Computed values

[r²SCAN] SrPdPb3 (I4mm): density = 9.262 g/cm^3, ⟨d_NN⟩ = 2.904 Å, lattice parameter a = 5.009 Å, lattice constant c = 11.66 Å, first-shell ⟨d⟩ at the Pb site = 2.743 Å
[HSE] Pd3Cu2In2 (R-3m): volume = 16.0 Å³/atom
[HSE] ε-Cu3Sn (Pmmn): formation energy from the elements = -0.05 eV atom⁻¹ [measured: formation enthalpy = -32.8 kJ/mol (orthorhombic Cu3Ti type)]
[DFT-LDA] HfZr2SiO8 (Immm): theoretical band gap E_g = 2.42 eV
[HSE] Cs2BaSrTe2F2 (P4mm), P = 3 GPa: volume = 30.2 Å³/atom
[PET-OMat-S (machine-learned potential)] Zr3VS2Se6 (P3m1) (remark: doubtful: it includes the strain energy of another functional's geometry): formation energy from the elements = -1.17 eV atom⁻¹
[r2SCAN-L] W6Si3C2N (P2), +0.5% biaxial strain in the (001) plane: theoretical band gap E_g = 0.00 eV
[HSE] ZrNi2Si2 (I4/mmm), +2% biaxial strain parallel to (001), zero out-of-plane strain: theoretical band gap E_g = 0.00 eV
[PBEsol+D3(BJ)] SnP (P-3m1): volume = 23.0 Å³/atom
[r²SCAN] Ni4FeGa5 (P4/mmm): density of states within about 0.2 eV of the Fermi energy = 0.419 states/eV per atom
[GGA-PBEsol] Ta3Cr4 (I4/mmm) (remark: without LO-TO splitting): maximum zone-center phonon frequency (no LO-TO splitting) = 340 cm-1
[rVV10] CO2 (R-3c), P = 2 GPa: volume = 12.3 Å³/atom [measured: CO2 (Pa-3) at ambient pressure: volume = 14.82 Å³/atom (150 K, diffraction)]
[PET-OMAD-S+D3(BJ) (machine-learned potential)] AuI (Cmcm): G_VRH = 13.54 GPa, Young's modulus (Voigt–Reuss–Hill average) = 34.53 GPa, Voigt-Reuss-Hill Poisson ratio ν_VRH = 0.275
[GGA-PBEsol] Pt4In3Tl (Fmmm) (remark: without LO-TO splitting): maximum zone-center phonon frequency (no LO-TO splitting) = 173 cm-1
[PET-OMat-S (machine-learned potential)] Ti3NiTe6 (R-3) (remark: without LO-TO splitting): maximum zone-center phonon frequency (no LO-TO splitting) = 246 cm-1
[GGA-PBEsol] ErP (Fm-3m) (remark: not the ground state): magnetization M = 1.40 μB per atom